1. Ba2SrAs4 (space group Fdd2): r2SCAN+rVV10 theoretical band gap 0.79 eV
2. W$_2$MoTe$_4$Se$_2$ (space group P3m1): HSE06 theoretical band gap 0.73 eV
3. Rb$_3$ZnF$_7$ (space group P4/mbm): HSE06 theoretical band gap 0.32 eV
4. cubic GeTe (space group Fm-3m): GW (G0W0@HSE06) theoretical band gap 0.37 eV [measured: GeTe (R3m): optical gap 0.8 eV (crystalline, approximate absorption edge, probably Burstein-shifted above the true gap)]
5. C16H12CdO5 (space group P2/c): r2SCAN+rVV10 theoretical band gap 1.94 eV
6. KTl$_3$Br$_6$ (space group P2$_1$/c): HSE06 theoretical band gap 2.23 eV
7. Fe$_2$IrCu (space group P4/mmm): HSE06 theoretical band gap 0.00 eV
8. Ag$_4$HfF$_{10}$ (space group I4/m): HSE06 theoretical band gap 0.34 eV
9. CuCrS$_2$ (space group R3m): HSE06 theoretical band gap 1.54 eV [measured: CuCrS2 (R3m): band gap 0.83 eV (nanostructure, UV-vis-NIR absorption)]
10. Sc3AlSe6 (space group Cmc21): HSE06 theoretical band gap 2.15 eV
11. Ca3Cu2O4Cl2 (space group I4/mmm): HSE06 theoretical band gap 2.72 eV [measured: band gap 1.4 eV (single crystal, 77 K, scanning tunnelling spectroscopy)]
12. In2Te2S (space group C2/m): HSE06 theoretical band gap 1.92 eV
13. Li$_5$WO$_5$ (space group C2/m): r2SCAN+U theoretical band gap 1.43 eV
14. Rb$_3$AcV$_2$O$_8$ (space group P$\bar{3}$m1): HSE06 theoretical band gap 5.20 eV
15. RbLiCdTe$_2$ (space group I$\bar{4}$m2): HSE06 theoretical band gap 2.28 eV
16. KPbCu$_2$Br$_6$ (space group P1): HSE06 theoretical band gap 0.10 eV